When CsNbBAsO6 (space group Pna21) is calculated with DFT (r2SCAN), the formation energy is -2.37 eV/atom.

We ran r2SCAN+rVV10 on ordered Bi₂Se₂.₅S₀.₅ (space group C2/m, No. 12) and found that its formation energy is -0.35 eV/atom.

We ran r2SCAN+U+rVV10 on Ba₄Cu₃O₈ (space group Cmcm, No. 63) and found that its formation energy is -1.97 eV/atom.

When Bi₃Pb₃Au₂Ni (space group P6̄2m, No. 189) is calculated with DFT (r2SCAN), the formation energy is 0.01 eV/atom.

We ran DFT (r2SCAN) on Si₂BAs (space group I4̄2d, No. 122) and found that its formation energy is -0.09 eV/atom.

We ran r2SCAN+rVV10 on GdSBr (space group Pmmn, No. 59) and found that its formation energy is -2.25 eV/atom.

When AgNaP₆O₁₆ (space group P1, No. 1) is calculated with r2SCAN+rVV10, the formation energy is -2.12 eV/atom.

When Ba24PaZr2TcO32 (space group P4/mmm) is calculated with DFT (r2SCAN), the formation energy is -2.89 eV/atom.

When SrSO₄ (space group I4₁/a, No. 88) is calculated with DFT (r2SCAN), the formation energy is -2.39 eV/atom. When SrSO4 (Pnma) is measured, the formation enthalpy is -1450 kJ/mol (at 298 K).

When Ca₃TeO₆ (space group R3̄, No. 148) is calculated with DFT (r2SCAN), the formation energy is -2.62 eV/atom.

When Co₁₁Ce₃B₄ (space group P6/mmm, No. 191) is calculated with DFT (r2SCAN), the formation energy is -0.27 eV/atom.

We ran DFT (r2SCAN) on Sn₃Si₂O₂₅P₆ (space group R3̄, No. 148) and found that its formation energy is -2.37 eV/atom.

We ran DFT (r2SCAN) on Ta₂AlN₃ (space group P6₃/mmc, No. 194) and found that its formation energy is -1.37 eV/atom.

We ran r2SCAN+U on LiMoO2 (space group Pmmn) and found that its formation energy is -2.03 eV/atom.

We ran HSEsol on Ta₂CaO₄ (space group Pbcm, No. 57) and found that its formation energy is -2.85 eV/atom.

When RbH2S3 (space group C2) is calculated with r2SCAN+rVV10, the formation energy is -0.43 eV/atom.

We ran r2SCAN+rVV10 on Ga₆Mg₄Se₁₃ (space group I4̄3m, No. 217) and found that its formation energy is -0.83 eV/atom.

When Rb2Na4Ba6Sr3Te12 (space group P4/mmm) is calculated with vdW-DF-cx, the formation energy is -1.50 eV/atom.

We ran DFT (r2SCAN) on FeNiSb6 (space group C2/m) and found that its formation energy is -0.08 eV/atom.

When TlBO2 (space group R-3c) is calculated with r2SCAN+rVV10, the formation energy is -1.94 eV/atom.

When Hg₂Mg₂Ag₃Tl₅Na₂S₁₄ (space group C2/m, No. 12) is calculated with DFT (r2SCAN), the formation energy is -0.49 eV/atom.

We ran DFT (r2SCAN) on BeTiC (space group P6₃/mmc, No. 194) and found that its formation energy is -0.63 eV/atom.

When AuAlF8 (space group Pccn) is calculated with r2SCAN+rVV10, the formation energy is -2.13 eV/atom.

We ran DFT (r2SCAN) on Th2CTe (space group R-3m) and found that its formation energy is -0.99 eV/atom.

We ran DFT (r2SCAN) on GaNbHf₃Ge₇ (space group Imm2, No. 44) and found that its formation energy is -0.44 eV/atom.

We ran r2SCAN+rVV10 on ordered Sn₀.₁Ge₀.₉ (space group P2/c, No. 13) and found that its formation energy is 0.02 eV/atom.

We ran DFT (r2SCAN) on Zr₃MgN₄ (space group I4/mmm, No. 139) and found that its formation energy is -1.80 eV/atom.

We ran DFT (r2SCAN) on π-GdBO₃ (space group C2/c, No. 15) and found that its formation energy is -3.31 eV/atom.

We ran r2SCAN+rVV10 on BiCa₄I₅ (space group C2/m, No. 12) and found that its formation energy is -1.67 eV/atom.

We ran DFT (r2SCAN) on Sr3Sc2Si3O12 (space group Ia-3d) and found that its formation energy is -3.41 eV/atom.

We ran r2SCAN+rVV10 on Sn₄Ni₈Zr₇Sb₄ (space group I4̄m2, No. 119) and found that its formation energy is -0.74 eV/atom.

We ran DFT (r2SCAN) on V₄TlS₈ (space group R3m, No. 160) and found that its formation energy is -1.02 eV/atom.